DFT results

Crystal	Symmetry	Theory	Remark	Result	experiment
Ag4I3Br	I4/mmm	r2SCAN+rVV10	-	cell volume per atom 26.9 A^3/atom	-
YMnRu	Imma	r2SCAN	-	crystallographic density Dx 7.50 g/cm^3; energy of cohesion 4.84 eV per atom; total density of states (TDOS) at EF 0.705 per eV per atom	-
YMn4Au3	P4/nmm	r2SCAN	-	cell volume per atom 17.9 A^3/atom	-
LiScS2	R-3m	r2SCAN	-	crystallographic density Dx 2.68 g/cm^3; energy above the convex hull of competing phases -87 meV atom⁻¹	-
LiOs2O6	P42/mnm	r2SCAN	-	total magnetic moment per atom 0.00 μB per atom	-
KFe3OF8	P4/mmm	r2SCAN+U	-	total magnetic moment per atom 0.00 μB per atom	-
Ca4SbAsO	I4mm	r2SCAN+rVV10	-	formation enthalpy -1.93 eV per atom	-
rock-salt CeP	-	PBE	-	shear modulus μ 50 GPa; E-modulus 122 GPa	-
Fe2MoO4	Imm2	r2SCAN	-	largest atom-resolved magnetic moment 3.50 Bohr magnetons; saturation magnetic polarisation Js 0.00 T; magnetic energy difference ΔE = E_other − EFM (lowest-energy other order) -65 meV per magnetic atom	Fe2MoO4 (inverse spinel, Fd-3m): saturation moment per atom 0.0257 μB (0 K)
Ba2Cr3CoAs4	C2/m	r2SCAN	-	crystallographic density Dx 5.81 g/cm^3; energy above the convex hull of competing phases 0 meV atom⁻¹; energy of cohesion 3.78 eV per atom; total density of states (TDOS) at EF 0.34 per eV per atom	-
LaNb8N	P4/nmm	r2SCAN	-	formation enthalpy -0.25 eV per atom	-
Tl2ZnF4	I4/mmm	HSE06	-	total magnetic moment per atom 0.00 μB per atom	-
Cs4Sr(O2)3	P-6m2	r2SCAN	-	total magnetic moment per atom 0.00 μB per atom	-
TlAgF6	P-1	a learned potential, on a structure that the potential relaxed and DFT didn't	-	volume after relaxation with a machine-learning interatomic potential instead of DFT 14.70 A^3/atom; formation energy from a machine-learning potential on its own relaxed structure without DFT relaxation -1.349 eV per atom; MLIP energy above competing phases (MLIP-relaxed structure, no DFT relaxation) 36 meV atom⁻¹	-
Mn2TiO4	R3m	r2SCAN+U	-	largest atom-resolved magnetic moment 4.07 Bohr magnetons; saturation magnetic polarisation Js 0.00 T; magnetic energy difference ΔE = E_other − EFM (lowest-energy other order) -49 meV per magnetic atom	Mn2TiO4 (inverse spinel, Fd-3m): saturation moment per atom 0.071 μB (0 K); Mn2TiO4 (α, P4122): ordered moment 4.9 μB (for Mn, Mn I site, neutron diffraction)
La2FeVO6	P21/c	r2SCAN+U	-	total magnetic moment per atom 0.30 μB per atom	-
famatinite Cu3SbS4	I-42m	HSE06	-	theoretical lowest direct bandgap 0.42 eV	band gap 0.74 eV (famatinite, 298 K)
Sr2CoO4	P21	r2SCAN+U	-	largest atom-resolved magnetic moment 2.94 Bohr magnetons; saturation magnetic polarisation Js 0.00 T; magnetic energy difference ΔE = E_other − EFM (lowest-energy other order) -9 meV per magnetic atom	-
Ag2AuIn4Pb2	I4/mmm	r2SCAN	-	crystallographic density Dx 9.30 g/cm^3; energy of cohesion 2.80 eV per atom; total density of states (TDOS) at EF 0.412 per eV per atom	-
Na2LiPO4	Cmc21	DD-r2SCANH	-	theoretical band gap Eg 8.74 eV	-
antiperovskite Fe3CuN	-	r2SCAN	-	crystallographic density Dx 7.51 g/cm^3; energy of cohesion 4.54 eV per atom; total density of states (TDOS) at EF 0.628 per eV per atom	-
VCl3	P-1	r2SCANh	-	r²SCANh bandgap Eg 2.22 eV; difference between the direct and fundamental band gaps (r2SCANh) 0.00 eV	VCl3 (R-3): band gap 2.08 eV (film, 1 layer, 4.3 K, scanning tunnelling spectroscopy)
MoIBr2	Cmcm	r2SCAN+U+rVV10	-	crystallographic density Dx 4.85 g/cm^3	-
CoNiBe2	P4/mmm	r2SCAN	-	cell volume per atom 8.5 A^3/atom	-
ThNi4Pt	Cmmm	r2SCAN	-	crystallographic density Dx 12.53 g/cm^3; energy above the convex hull of competing phases -29 meV atom⁻¹; energy of cohesion 5.59 eV per atom; total density of states (TDOS) at EF 0.73 per eV per atom	-
Na2SnO3	C2/m	r2SCAN	-	formation enthalpy -1.93 eV per atom	Na2SnO3 (phase not stated): formation enthalpy -276 kcal/mol (298 K)
scheelite-type YCrO4	-	r2SCAN	-	crystallographic density Dx 4.84 g/cm^3; energy above the convex hull of competing phases 9 meV atom⁻¹; energy of cohesion 5.99 eV per atom; total density of states (TDOS) at EF 0.09 per eV per atom	-
Ca3MnNi8	R3m	r2SCAN	-	largest atom-resolved magnetic moment 3.66 Bohr magnetons; saturation magnetic polarisation Js 0.44 T; absolute value of the spin polarization at EF 45 %; magnetic energy difference ΔE = E_other − EFM (lowest-energy other order) 17 meV per magnetic atom	-
RbAu3Se2	P-3m1	r2SCANh	-	total magnetic moment per atom 0.00 μB per atom	-
MgMn2N3	P3112	r2SCAN	-	largest atom-resolved magnetic moment 2.96 Bohr magnetons; saturation magnetic polarisation Js 0.00 T; magnetic energy difference ΔE = E_other − EFM (lowest-energy other order) -24 meV per magnetic atom	-
MnBi2	I4/mcm	PBE	-	largest atom-resolved magnetic moment 3.51 Bohr magnetons; saturation magnetic polarisation Js 0.53 T; absolute value of the spin polarization at EF 14 %; magnetic energy difference ΔE = E_other − EFM (lowest-energy other order) 64 meV per magnetic atom	-
SrMgMn3Te5	C2221	a study of an altermagnet's splitting in HSE06 (with r2SCAN's k-mesh correction)	from a coarse k-mesh	HSE06-calculated average altermagnetic (AM) splitting of opposite-spin bands 0.070 eV	-